{"formula": "(0001) hexagonal Co3Si surface", "sg": "P63/mmc, No. 194", "case": "film thickness 5.9 Å", "xc": "PBEsol", "density of states within about 0.2 eV of the Fermi energy [states/eV per atom]": 1.817}
{"formula": "cubic As3Ga4Sb", "sg": "P-43m, No. 215", "case": "neutral V_Sb, 32-atom supercell, referenced to the pure elements", "xc": "PBE", "formation energy [eV]": 2.67}
{"formula": "hexagonal AuCuSn2", "sg": "P-6m2, No. 187", "case": "Bi_Sn (next to 6 Au), on 1 of 16 sublattice sites", "xc": "rev-vdW-DF2", "density of states within about 0.4 eV of the Fermi energy [states/eV per atom]": 0.326}
{"formula": "HfZn2Ge", "sg": "P4/mmm", "xc": "PBE", "density of states within about 0.4 eV of the Fermi energy [states/eV per atom]": 0.345}
{"formula": "hexagonal N3Nb2Ta", "sg": "P-6m2, No. 187", "case": "neutral N_i, 24 atoms per supercell", "xc": "LAK", "remark": "doubtful", "density of states within about 0.4 eV of the Fermi energy [states/eV per atom]": 0.186}
{"formula": "trigonal Hf3S4Se4Zr", "sg": "P3m1, No. 156", "case": "nanosheet, 1L nanosheet", "xc": "r²SCAN+rVV10", "remark": "doubtful", "valence band maximum below the vacuum level [eV]": 6.04}
{"formula": "orthorhombic titanium dioxide (TiO2)", "sg": "Pnma, No. 62", "case": "(0 0 1) surface plane, film thickness 18.0 Å", "xc": "Buckingham (force field)", "specific surface energy [J m-2]": 0.74, "lab value": "TiO2 (rutile, P42/mnm): mean surface energy 2.2 J/m² (surface enthalpy)"}
{"formula": "tetragonal Fe2As", "sg": "P4/nmm", "case": "(100) surface, 5.5 Å film", "xc": "r²SCAN", "total magnetic moment per atom [Bohr magnetons per atom]": 1.82}
{"formula": "hexagonal Mo3NbS6Se6W2", "sg": "P-62m, No. 189", "xc": "rev-vdW-DF2", "alloy formation enthalpy from the P-6m2 parent compounds WMoS2Se2 and NbMoS2Se2 [meV per atom]": -7.766}
{"formula": "tetragonal Mg2Sc", "sg": "I41/amd, No. 141", "xc": "PBE", "lattice constant a [Å]": 4.909, "lattice parameter c [Å]": 22.89}
{"formula": "MoSSe", "sg": "P-6m2", "case": "neutral H interstitial, 24-atom cell, from the pure elements", "xc": "LDA", "remark": "doubtful: it includes the strain energy of another functional's geometry", "formation energy [eV]": 0.72}
{"formula": "Heusler Co2SnTi", "xc": "PET-OMat-S (machine-learned potential)", "atomic volume [Å3/atom]": 14.1, "lab value": "volume 13.96 Å³/atom (diffraction)"}
{"formula": "Bi2GaAlO6", "sg": "R3", "xc": "LDA", "lattice constant a [Å]": 5.389, "lattice parameter c [Å]": 13.29}
{"formula": "triclinic S3Sb4Te3", "sg": "P-1, No. 2", "case": "neutral S_Sb (site 2 of 2), 30-atom supercell, referenced to the pure elements", "xc": "PBE", "remark": "doubtful: it includes the strain energy of another functional's geometry", "formation energy [eV]": 1.39}
{"formula": "(11-20) trigonal Al2NP surface", "sg": "P3m1, No. 156", "case": "film thickness 3.5 Å", "xc": "PBE", "CBM depth below vacuum [eV]": 3.07}
{"formula": "(1 1 1) cubic strontium fluoride surface", "sg": "Fm-3m, No. 225", "case": "film thickness 6.6 Å", "xc": "PET-MAD-S 1.6+D3(BJ) (machine-learned potential)", "specific surface energy [J m-2]": 0.54, "lab value": "surface energy 0.42 J/m² (single crystal, (111) face, cleavage)"}
{"formula": "trigonal AlIn2PSb2", "sg": "P3m1, No. 156", "xc": "PBEsol", "enthalpy of formation [eV per atom]": -0.07}
{"formula": "L12 NbRu3", "xc": "PBE", "atomic volume [Å3/atom]": 14.7}
{"formula": "tetragonal germanium diselenide (GeSe2)", "sg": "I-42d, No. 122", "case": "(1 1 0) surface plane, film thickness 10.7 Å", "xc": "PET-MAD-S 1.6 (machine-learned potential)", "specific surface energy [J m-2]": 0.48}
{"formula": "(1 0 0) monoclinic AlAu surface", "sg": "P21/m, No. 11", "case": "film thickness 12.8 Å", "xc": "PBE", "specific surface energy [J m-2]": 1.10}
{"formula": "InAl3N4", "sg": "P3m1", "xc": "PBE0", "calculated largest E_g near the Fermi energy [eV]": 3.186, "calculated gap between the highest occupied and lowest unoccupied levels [eV]": 3.186}
{"formula": "(1 0 0) tetragonal AuLaSb2 surface", "sg": "P4/nmm, No. 129", "case": "film thickness 6.6 Å", "xc": "LDA", "specific surface energy [J m-2]": 0.98}
{"formula": "cubic Si7Sn", "sg": "P-43m, No. 215", "case": "Ga_Si (next to 3 Si and 1 Sn), on 1 of 28 sublattice sites", "xc": "PBE", "remark": "doubtful", "substitution energy [eV]": 0.29}
{"formula": "ClHf2PS2", "case": "nanosheet", "xc": "HSE06", "remark": "doubtful", "CBM depth below vacuum [eV]": 4.91}
{"formula": "(1 0 0) tetragonal CdSi3Sr surface", "sg": "I4mm, No. 107", "case": "film thickness 9.3 Å", "xc": "r²SCAN+D4", "remark": "doubtful", "density of states within about 0.2 eV of the Fermi energy [states/eV per atom]": 0.490}
{"formula": "AgAu5", "case": "(110)-oriented film, thickness ≈ 8 Å, indexed as {210} in the underlying cubic cell, Ni substituted for the outermost Au", "xc": "LDA", "total magnetic moment per atom [Bohr magnetons per atom]": 0.10}
{"formula": "tetragonal IrZr2", "sg": "I4/mcm, No. 140", "case": "neutral V_Zr, 24 atoms per supercell", "xc": "LDA", "density of states within about 0.4 eV of the Fermi energy [states/eV per atom]": 1.085}
{"formula": "(1 1 0) tetragonal Pb3S2Se surface", "sg": "I4/mmm, No. 139", "case": "film thickness 6.0 Å", "xc": "PBE0@PBE", "CBM depth below vacuum [eV]": 2.40}
{"formula": "cadmium germanium arsenide (CdGeAs2)", "case": "(110)-oriented film, film thickness ~8 Å, plane indexed on the ordered lattice, P replacing the outermost As atoms", "xc": "PBE+D3", "CBM depth below vacuum [eV]": 4.33}
{"formula": "NbRu3Al2", "sg": "P-3m1", "xc": "PBE", "elastic constant C33 [GPa]": 357.3, "elastic constant C44 [GPa]": 104.3}
{"formula": "NbIrGe", "sg": "Pnma", "case": "(010) surface, 3.9 Å film", "xc": "PBE", "work function Φ [eV]": 4.56}
{"formula": "(0 0 1) monoclinic silver carbonate surface", "case": "film thickness 15.0 Å", "xc": "r²SCAN", "remark": "doubtful: it includes the strain energy of another functional's geometry", "specific surface energy [J m-2]": 0.49}